Calculated properties

formula	space group	case	functional	remark	result	measured
Ti2MnCo2Sb3	P3m1	-	r2SCAN meta-GGA	-	calculated electronic band gap 0.00 eV	-
Sr2NiTeO6	I4/m	-	r2SCAN meta-GGA	-	volumetric mass density 6.15 g/cc; energy relative to the most stable decomposition products -35 meV atom⁻¹; cohesive energy 4.89 eV/atom	Sr2NiTeO6 (monoclinic distorted perovskite, C2/m): density = 6.15 g/cm³ (X-ray density, X-ray diffraction)
LuScF6	Fm-3m	-	HSE06 hybrid DFT	-	E_f -4.21 eV/atom	-
SrAu2Sn2	I4/mmm	-	r2SCAN meta-GGA	-	V/N 25.6 Å^3/atom	-
La(CN2)Cl	Pnma	-	r2SCAN meta-GGA	-	V/N 16.1 Å^3/atom	La(CN2)Cl (P21/m): volume = 15.92 Å³/atom (diffraction)
MgV2H6	R-3m	-	DFT (PBE)	-	V/N 6.7 Å^3/atom	-
Sr2Ni5O12	P-1	no spin	r2SCAN+rVV10	-	calculated electronic band gap 0.36 eV	-
Cs4AuInSn3	Cc	-	DFT (PBE)	-	E_f -0.33 eV/atom	-
lutetium stannate (Lu2Sn2O7)	Fd-3m	-	r2SCAN meta-GGA	-	E_f -2.79 eV/atom	-
Ga2SeS2	Imm2	-	DFT (PBE)	-	magnetic moment per atom 0.00 μB/atom	-
Rb4PbBr6	R-3c	-	r2SCAN+rVV10	-	E_f -1.75 eV/atom	-
Li4Tl2BiSb	R-3m	-	DFT (PBE)	-	E_f -0.40 eV/atom	-
LiNd	Pm-3m	-	r2SCAN meta-GGA	-	E_f 0.14 eV/atom	-
HgPtS2	P21/c	-	r2SCAN meta-GGA	-	volumetric mass density 9.03 g/cc; energy relative to the most stable decomposition products 15 meV atom⁻¹; cohesive energy 3.39 eV/atom	-
silver tetrabromomercurate(II) (Ag2HgBr4)	Cmmm	-	r2SCAN+rVV10	-	shear modulus 10 GPa; Young's modulus 28 GPa	-
rock salt aluminium nitride	-	-	r2SCAN meta-GGA	-	V/N 8.2 Å^3/atom	AlN (P63mc): volume = 10.43 Å³/atom (diffraction)
AlP3O9	P21/c	-	r2SCAN+rVV10	-	static ε_r 3.7	-
CsZr2Cl9	R3m	-	r2SCAN+rVV10	-	calculated min. direct gap 3.97 eV	-
iron hemiboride (Fe2B)	Fddd	-	DFT (PBE)	-	volumetric mass density 7.55 g/cc; energy relative to the most stable decomposition products 7 meV atom⁻¹; cohesive energy 5.66 eV/atom; DOS at E_F 0.78 per eV per atom	Fe2B (tetragonal, I4/mcm): density = 7.32 g/cm³
NaInS2	R-3m	-	r2SCAN meta-GGA	-	V/N 21.0 Å^3/atom	volume = 20.76 Å³/atom (diffraction)
AsCl7	R3m	-	r2SCAN+rVV10	-	volumetric mass density 1.45 g/cc; energy relative to the most stable decomposition products 102 meV atom⁻¹; cohesive energy 1.98 eV/atom	-
Tm2In	P63/mmc	compare: mixture	RPBE	4f levels left out	RPBE equilibrium volume 28.16 Å^3/atom; energy of formation E_f at the RPBE level -0.327 eV/atom	volume = 26.58 Å³/atom (diffraction)
Ce2YbUO6	P21/c	-	r2SCAN+U	-	magnetic moment per atom 0.40 μB/atom	-
vanadium(III) oxyfluoride (VOF)	P41212	-	r2SCAN+rVV10	-	volumetric mass density 4.40 g/cc; cohesive energy 5.87 eV/atom	VOF (rutile, P42/mnm): density = 4.46 g/cm³ (directly observed density)